Computed values

compound & space group & case & observed & method & volume per atom [Å^3/atom] \\
\hline
Mg13Ni10O24 & #2 & - & - & r²SCAN+U & 9 \\
SiSe2 & #82 & - & SiSe2 (Ibam): volume = 28.28 Å³/atom (diffraction) & HSE & 38 \\
ZnCr2N3 & Immm & - & - & r²SCAN & 9 \\
TlTe2 & #164 & - & - & optB86b-vdW & 32 \\
AlTa4S8 & F-43m & - & - & r²SCAN+rVV10 & 19 \\
RuAs4 & P21/c & - & - & r²SCAN+rVV10 & 19 \\
ZnZr2WO8 & #2 & - & - & r²SCAN & 11 \\
SrCdTaN3 & Cc & - & - & HSE & 17 \\
Zn3AsS2 & #44 & - & - & r²SCAN & 20 \\
Sc2ZrAs2Se & #71 & - & - & r²SCAN+rVV10 & 20 \\
Li3Cu3SeS2 & #63 & - & - & r²SCAN+rVV10 & 15 \\
Sc2NbC3 & Immm & - & - & r²SCAN & 12 \\
ordered Cd0.5Zn0.5Sb2 & #22 & - & - & r²SCAN+rVV10 & 29 \\
Be3Ge2O7 & #4 & - & - & r²SCAN & 10 \\
Zn3BeSe4 & #121 & - & - & r²SCAN & 21 \\
Sc4BiS2 & #63 & - & - & r²SCAN & 21 \\
HoOs3IrP12 & R-3 & - & - & r²SCAN & 16 \\
c-Zr3N4 & I-43d & - & volume = 10.94 Å³/atom (diffraction) & r²SCAN+rVV10 & 11 \\
LiZr3TaN6 & #5 & - & - & r²SCAN & 12 \\
Zn3(CN2)2(OH)F & #44 & - & - & r²SCAN+rVV10 & 13 \\
KAsP2O7 & #2 & NM calculation & - & r²SCAN & 16 \\
WSiP3 & #164 & - & - & rev-vdW-DF2 & 18 \\
chalcopyrite CaGeN2 & - & - & - & r²SCANh & 13 \\
Zn2Ga2O5 & #44 & - & - & r²SCAN & 13 \\